{"formula": "ScGaNb2O8", "sg": "P-1", "case": "+3% equibiaxial strain in (010)", "xc": "GGA-PBEsol", "volume [Å³ per atom]": 11.4}
{"formula": "MgHfTiO5", "sg": "Cmc2_1", "case": "+1.6% equibiaxial strain in (001)", "xc": "GGA-PBEsol", "hole mass (harmonic mean over directions) [m_e]": 1.006, "energy relative to the unstrained cell [meV/atom]": 6.455, "mean in-plane stress, positive in tension [GPa]": 5.456}
{"formula": "ordered MnP0.25As0.75", "sg": "Pm", "case": "+3.6% uniaxial deformation along [001], cell otherwise fixed", "xc": "r²SCAN", "density of states within about 0.2 eV of the Fermi level [states/eV per atom]": 0.620, "spin polarisation near the Fermi level [%]": -20.15, "largest spin moment on one atom [μB]": 2.624}
{"formula": "AuFeClBr3", "sg": "P1", "xc": "GGA-PBEsol", "hole mass (harmonic mean over directions) [m_e]": 1.060, "largest spin moment on one atom [μB]": 3.599}
{"formula": "C28H26Ge2", "sg": "P-1", "xc": "rVV10", "volume [Å³ per atom]": 10.4}
{"formula": "PtCuPO2", "sg": "Cmc2_1", "xc": "r²SCAN", "formation energy [eV per atom]": -0.97}
{"formula": "GaAl2P3", "sg": "Cc", "case": "+2% uniaxial deformation along [100], cell otherwise fixed", "xc": "PBEsol+D3(BJ)", "theoretical smallest direct gap [eV]": 1.839}
{"formula": "Bi2TeO6", "sg": "Cmce", "xc": "PBEsol+D3", "theoretical band gap [eV]": 1.13}
{"formula": "Co3Al4", "sg": "I4/mmm", "xc": "GGA-PBEsol", "density of states within about 0.2 eV of the Fermi level [states/eV per atom]": 0.648, "spin polarisation near the Fermi level [%]": -30.99, "shear modulus (Hill average) [GPa]": 70.53, "Young's modulus (Hill average) [GPa]": 183.1, "elastic constant C11 [GPa]": 188.3, "elastic constant C12 [GPa]": 151.5}
{"formula": "Ir2Co8CuNi", "sg": "C2", "xc": "GGA-PBEsol", "density of states within about 0.4 eV of the Fermi level [states/eV per atom]": 1.296, "spin polarisation near the Fermi level [%]": -32.22, "largest spin moment on one atom [μB]": 1.671}
{"formula": "Nb2TaAl", "sg": "P4/mmm", "xc": "PBEsol+DMFT", "largest lasting moment of a d shell in the paramagnet [μB]": 0.088, "largest instantaneous moment of a d shell [μB]": 1.749, "mass enhancement of the quasiparticles": 1.081}
{"formula": "ordered Zr0.75Hf0.25O2", "sg": "Pmm2", "case": "[100], [010] shear strain component = +4.5%", "xc": "r²SCAN", "energy relative to the unstrained cell [meV/atom]": 12.54, "shear stress [GPa]": 7.944}
{"formula": "ordered YAs0.75P0.25", "sg": "Pm-3m", "xc": "r²SCAN", "formation energy [eV per atom]": -1.85}
{"formula": "BGa2Sb3As6", "sg": "P3m1", "xc": "HSE06+D3(BJ)", "theoretical band gap [eV]": 0.00}
{"formula": "NaRuBiSbO6", "sg": "R3", "case": "+2.4% equibiaxial strain in (0001)", "xc": "GGA-PBEsol", "theoretical band gap [eV]": 0.00}
{"formula": "Pd6NiAu", "sg": "P4/mmm", "case": "spins alternating (100) planes", "xc": "GGA-PBEsol", "volume [Å³ per atom]": 14.4}
{"formula": "Ti2Ir5Mn", "sg": "Amm2", "xc": "r²SCAN", "density [g/cm³]": 16.03, "mean distance to the nearest neighbour [Å]": 2.681, "lattice constant a [Å]": 4.412, "lattice constant b [Å]": 5.569, "lattice constant c [Å]": 9.377, "mean distance from the Ti site to its 12 nearest neighbours [Å]": 2.738}
{"formula": "BiAt3", "sg": "R-3", "xc": "HSE06+D3(BJ)", "lowest optical phonon at the zone centre (negative if imaginary) [cm⁻¹]": 28.99}
{"formula": "C12O12Ru4S4", "sg": "I-43m", "case": "at 1.5 GPa", "xc": "rVV10", "lowest optical phonon at the zone centre (negative if imaginary) [cm⁻¹]": 75.15}
{"formula": "pyrochlore Lu2V2O7", "case": "at 4 gigapascals", "xc": "GGA-PBEsol", "net magnetic moment [μB per atom]": 0.18, "experimental value": "Lu2V2O7 (Fd-3m): net moment 0.176 μB/atom (at 5 K, by magnetisation measurements, on a polycrystal)"}
{"formula": "sigma-phase Ta2Al", "xc": "GGA-PBEsol", "theoretical band gap [eV]": 0.00, "experimental value": "band gap 0 eV (metallic, no gap)"}
{"formula": "BaCa5O6", "sg": "C2/m", "case": "+3% biaxial strain parallel to (001), zero out-of-plane strain", "xc": "SevenNet-l3i5 (machine-learned potential)", "energy relative to the unstrained cell [meV/atom]": 18.30, "mean in-plane stress, positive in tension [GPa]": 5.925}
{"formula": "Cs2CuTe2", "sg": "C2/m", "xc": "MACE-MPA-0 (machine-learned potential)", "shear modulus (Hill average) [GPa]": 7.86, "Young's modulus (Hill average) [GPa]": 20.97, "Poisson's ratio (Hill average)": 0.334, "longitudinal speed of sound in a polycrystal [km/s]": 2.546, "transverse speed of sound in a polycrystal [km/s]": 1.272, "elastic Debye temperature [K]": 124.2}
{"formula": "PrMo2Si2C", "sg": "P4/mmm", "case": "-0.75% equibiaxial strain in (001)", "xc": "WC", "density of states within about 0.2 eV of the Fermi level [states/eV per atom]": 0.528}
{"formula": "Ti2Ta2AgCu5", "sg": "P4mm", "xc": "GGA-PBEsol", "net magnetic moment [μB per atom]": 0.04}
{"formula": "Mg2LaTaO6", "sg": "R-3", "case": "+2% uniaxial strain along [11-20]", "xc": "HSE", "lattice constant c [Å]": 14.25, "density [g/cm³]": 5.972, "mean distance to the nearest neighbour [Å]": 2.040, "shortest distance from Ta to its first shell of neighbours [Å]": 1.994, "longest distance from Ta to its first shell of neighbours [Å]": 2.002, "mean transverse strain [%]": -0.526}
{"formula": "PbBi2O6", "sg": "P-31m", "xc": "PBEsol+U", "hole mass (harmonic mean over directions) [m_e]": 0.605}
{"formula": "Cu4Cd3SnBi4", "sg": "P-43m", "xc": "HSE", "theoretical band gap [eV]": 0.00}
{"formula": "BaSb", "sg": "P-6m2", "xc": "HSE", "theoretical band gap [eV]": 0.57}
{"formula": "ordered SrHf0.5Ti0.5Se3", "sg": "P4mm", "case": "at 1.5 gigapascals", "xc": "r²SCAN-L", "theoretical band gap [eV]": 0.00}
{"formula": "Mo3S2Se4", "sg": "Cm", "case": "+0.75% equibiaxial strain in (001)", "xc": "HSE06+D3(BJ)", "theoretical smallest direct gap [eV]": 1.969}
{"formula": "Li2CdPbO4", "sg": "P2/m", "xc": "MACE-MPA-0 (machine-learned potential)", "shear modulus (Hill average) [GPa]": 29.57, "Young's modulus (Hill average) [GPa]": 78.32, "Poisson's ratio (Hill average)": 0.324, "longitudinal speed of sound in a polycrystal [km/s]": 4.090, "transverse speed of sound in a polycrystal [km/s]": 2.086, "elastic Debye temperature [K]": 302.8}